* perovskite-type YRh3B in Pm-3m: r²SCAN density of states within about 0.2 eV of the Fermi energy 0.674 states/eV per atom, G_Hill 93.06 GPa, E_VRH 241.3 GPa, second-order elastic constant C11 371.9 GPa, second-order elastic constant C12 110.7 GPa, second-order elastic constant C44 73.98 GPa
* L10 iron platinum in P4/mmm, +1.5% biaxial (001) strain at constant perpendicular cell length: DFT-LDA density of states within about 0.2 eV of the Fermi energy 0.691 states/eV per atom, average electron speed at the Fermi level 4.804 10⁵ m/s, spin polarisation in the vicinity of the Fermi level -29.57 %, highest spin moment of any atom 2.740 μB, energy relative to the unstrained structure 9.233 meV per atom, average in-plane stress (tensile positive) 7.707 GPa [experiment: FePt (P4/mmm): ordered moment = 2.8 μB (for Fe, by neutron diffraction, on a bulk sample)]